[GGA-PBE] Ca6GaN5 (P6_3/mcm, No. 193): computed energy band gap = 0.83 eV
[GGA-PBE] PbHfCSn (R3m, No. 160), under an applied pressure of 1 GPa: computed energy band gap = 0.00 eV
[HSE06@PBE] ordered Mg0.5Hg0.5S (P-4m2, No. 115), (001) in-plane biaxial strain of -1.2%: computed energy band gap = 2.12 eV
[rev-vdW-DF2] NaSb2NbO6 (P4mm, No. 99), under an applied pressure of 4 GPa: computed energy band gap = 0.58 eV
[LDA] CaCdBr4 (P2/m, No. 10), -1.5% axial strain in the [001] direction: computed energy band gap = 2.74 eV
[GW (G0W0 from PBE)] ordered In0.25Al0.75N (P3m1, No. 156), under an applied pressure of 8 GPa: computed energy band gap = 2.72 eV
[PBE+D3(BJ)] PdNiTe4 (P2/m), +3% biaxial strain in the (001) plane: computed energy band gap = 0.00 eV
[GGA-PBE] Mg5ZnO6 (P-3m1, No. 164): computed energy band gap = 3.55 eV
[HSE06@PBE] Mg2CdZnO4 (P4/mmm), +1% uniaxial strain along [110]: computed energy band gap = 1.57 eV
[vdW-DF] C15 LaPt2 (Fd-3m, No. 227): computed energy band gap = 0.00 eV [expt.: band gap 0 eV (a metal, no gap)]
[GW (G0W0 from PBE)] ordered In0.5Ga0.25Al0.25N (P3m1, No. 156): computed energy band gap = 0.88 eV
[GGA-PBE] Sr2SnZrO6 (Amm2, No. 38), under an applied pressure of 8 GPa: computed energy band gap = 2.92 eV